First-principles data

crystal, symmetry, system, functional, remark, result, measured
CdZnS2, "P3m1, no. 156", -, PET-MAD-S 1.6 (machine-learned potential), -, volume 22.4 Å³ per atom, -
HfWMo2N4, P3m1, -, PBEsol, -, density of states within about 0.2 eV of the Fermi level 0.357 states/eV per atom, -
FeOF, Pmn21, -, LDA, -, net magnetic moment 0.00 μB per atom, -
WMoS2Se2, P-6m2, +2.4% biaxial strain in the (0001) plane, PBE+D3(BJ), -, lowest optical phonon at the zone centre (negative if imaginary) 30.43 cm⁻¹, -
Na2Bi2S3Se, "Imm2, no. 44", +1.6% uniaxial strain parallel to [001], LDA, -, "energy relative to the unstrained cell 1.419 meV/atom; uniaxial stress, positive in tension 1.162 GPa", -
Ru2CoNiSi8, "P2/m, no. 10", pressure: 6 GPa, PBE, -, longest distance from Si to its first shell of neighbours 2.761 Å; change in volume -3.409 %, -
TiSnS4, Pc, -1.2% biaxial strain in the (001) plane, LDA, -, volume 18.2 Å³ per atom, -
C11b niobium disilicide, "I4/mmm, no. 139", -, PBE, -, volume 14.9 Å³ per atom, NbSi2 (P6222): volume = 14.60 Å³/atom (diffraction)
CdGe2SiS5, "Cm, no. 8", -, PBE, -, mean distance from the Cd site to its 6 nearest neighbours 2.721 Å, -
MoSiC2, P-4m2, -, PBEsol, -, formation energy 0.41 eV per atom, -
coloradoite (mercury(II) telluride), -, -, LDA, without LO-TO splitting, highest zone-center phonon frequency 119 cm⁻¹, "HgTe (zinc blende, F-43m): highest zone-centre phonon = 116 cm⁻¹ (film, 1.5 K, resonant Raman scattering)"
TlY2CuS4, "Cmcm, no. 63", -, PET-MAD-S 1.6 (machine-learned potential), -, volume 23.0 Å³ per atom, -